Simulation summary

Calculations on ordered AlAs0.5Sb0.5 (#115) with hybrid DFT (HSE06) yield a volume of 26.0 Å³ per atom.

Calculations on hexagonal-diamond Ge (P63/mmc) (started as lonsdaleite) with DFT (PBEsol) yield a volume of 22.8 Å³ per atom. When Ge (Fd-3m) is measured, the volume is 22.63 Å³/atom (diffraction).

With DFT (PBEsol), we obtain for Al4AsSbBi2 (P2/m) a volume of 23.0 Å³ per atom.

Calculations on HgCs2GeSe4 (#121) (-3.6% uniaxial strain along [110]) with DFT (r2SCAN) yield a volume of 32.8 Å³ per atom.